* tetragonal ordered Mg0.5Zn0.5S0.75Se0.25 (space group P4/mmm): DFT-HSE06 (remark: doubtful) calculated band gap 0.4 eV
* Ba2SrFe2SnO9 (space group P-3m1): DFT-PBEsol density of states within about 0.4 eV of the Fermi level 0.218 states/eV per atom, spin polarisation near the Fermi level -16.65 %, shear modulus (Hill average) 89.93 GPa, Young's modulus (Hill average) 225.7 GPa, elastic constant C11 281.8 GPa, elastic constant C12 93.74 GPa
* In3GaAs4 (space group Amm2): DFT-PBEsol bulk modulus 53 GPa
* α-As, sheet, 2-layer stack: HSEsol calculated smallest direct gap 2.188 eV; vs experiment: bulk As (Cmce): band gap 0.29 eV (quoted from a scanning tunnelling study)
* orthorhombic La2NiGa8 (space group Cmmm), Zn at the Ga position (ZnGa) (site 2 of 3), 1 of 24 replaced: DFT-HSE06 (remark: doubtful: it includes the strain energy of another functional's geometry) substitution energy 0.3 eV
* rhombohedral ThCdNAs (space group R-3m), S at the N position (SN), 1 of 8 replaced: DFT-PBEsol (remark: doubtful) calculated widest gap near the Fermi level 0.217 eV
* Y2ScTe2 (space group P4/mbm): MACE-MPA-0 (machine-learned potential) (remark: without LO-TO splitting) highest zone-center phonon 185 cm⁻¹
* orthorhombic RuCoAl2 (space group Pmm2), neutral Al vacancy (VAl) (next to 6 Al, 2 Co and 6 Ru), 24-atom supercell: DFT-r2SCAN density of states within about 0.4 eV of the Fermi level 0.708 states/eV per atom